Calculated properties

Crystal  Space group  Case  observed  Functional  Remark  Result
ordered Hf0.25Zr0.75O2  Amm2  -  -  r2SCAN meta-GGA  -  conduction-band effective mass 0.87 m₀
Au3Ag2Pt  P4mm  -  -  GGA-PBEsol  -  density of states at the Fermi level 0.346 states/eV per atom
Sr2MgWO6  I4/m  -  optical gap = 3.6 eV (at room temperature, from the onset of optical absorption)  HSE06@PBE  -  calculated Eg (direct) 4.938 eV
Cs6OBr4  R-3c  same cell size and shape as Rb6OBr4  -  GGA-PBEsol  -  calculated band gap 2.26 eV
yavapaiite-type BaGeP2O8  C2/m  -1% uniaxial strain along [100]  -  CHGNet 0.3.0 (machine-learned potential)  -  E_strain 0.292 meV per atom; σ (uniaxial, tension positive) -0.697 GPa
Sr2ZrPbO6  I4/m  -  -  SCAN  doubtful  directionally averaged hole effective mass (harmonic mean) 1.721 m₀
Sn3VS7Se  P3m1  -  -  GGA-PBEsol  doubtful: it includes the strain energy of another functional's geometry  E_f -0.45 eV atom⁻¹
Cu6SnGe  Pmm2  +1% uniaxial strain along [001]  -  GGA-PBE  -  density of states within about 0.2 eV of the Fermi energy 0.281 states/eV per atom; σ (uniaxial, tension positive) 0.666 GPa
NbSi2C3  I-4m2  uniaxial strain ε = -3% along [001]  -  WC  -  density of states within about 0.2 eV of the Fermi energy 0.405 states/eV per atom
TaSiC2  P63mc  -  -  MACE-MPA-0 (machine-learned potential)  -  E_f 0.04 eV atom⁻¹
PtS2  P-3m1  -  -  DFT-LDA  -  elastic constant C44 66.84 GPa
Ir3Ti3Ge2Si  P3  -  -  optB88-vdW  -  cell volume per atom 15.5 Å³ per atom
NbZr2HfO8  I-4  -  -  GGA-PBEsol  doubtful  density of states within about 0.4 eV of the Fermi energy 0.328 states/eV per atom
BiRu2AlO6  R3  -  -  PET-OMat-S (machine-learned potential)  -  lowest zone-center optical phonon frequency (negative if imaginary) 99.49 cm^-1
BiSbS3  R3m  -  -  PBE+D3  -  cell volume per atom 25.2 Å³ per atom
K2Te  Fm-3m  -  -  DFT-LDA  -  K0 17 GPa
Nb2Na2O3S3  R3  -  -  r2SCAN meta-GGA  -  directionally averaged hole effective mass (harmonic mean) 0.887 m₀
ordered Ge0.375Si0.625  Amm2  -  -  GGA-PBEsol  -  lowest zone-center optical phonon frequency (negative if imaginary) 65.64 cm^-1
ordered W0.5Mo0.5S1.5Se0.5  Cm  -  -  PBE+D3(BJ)  doubtful  conduction-band effective mass 0.57 m₀
Zr2Ta2C3Si  R3m  -  -  revPBE  -  density of states within about 0.2 eV of the Fermi energy 0.317 states/eV per atom
MoO2  I41/amd  -  -  rev-vdW-DF2  -  total magnetic moment per atom 0.61 μB per atom
W7Al  P2/m  -  -  EAM (force field)  -  lowest zone-center optical phonon frequency (negative if imaginary) 84.40 cm^-1
PtFe  Pm-3m  -  PtFe (CuAuI type, P4/mmm): ordered moment = 2.8 μB (for Fe, 300 K, atomically ordered)  r2SCAN meta-GGA  not the ground state  density of states within about 0.2 eV of the Fermi energy 1.075 states/eV per atom; ⟨vF⟩ 3.586 10⁵ m/s; DOS spin polarization near EF -74.12 %; maximum spin magnetic moment on a single atom 3.282 μB
Sc2Zn2O5  P63/mmc  -  -  GGA-PBE  -  directionally averaged hole effective mass (harmonic mean) 0.861 m₀